PET-OMat-S (machine-learned potential) gives Al2SSe2 (space group Cc) a volume of 25 Å³/atom.
DFT (PBEsol) gives wurtzite InAs (space group P6<sub>3</sub>mc) (-0.8% biaxial strain in the (10-10) plane) a volume of 28 Å³/atom. In the lab, unstrained InAs (F-43m) shows a volume of 27.79 Å³/atom (diffraction).
HSE06 hybrid DFT gives monoclinic Zr<sub>3</sub>Sr<sub>2</sub>O<sub>8</sub> (space group C2/m) a volume of 15 Å³/atom.
MACE-MPA-0 (machine-learned potential) predicts that BaCuBi (space group P63/mmc) has a volume of 31 Å³/atom. As measured, BaCuBi (P63/mmc) has a volume of 30.43 Å³/atom (diffraction).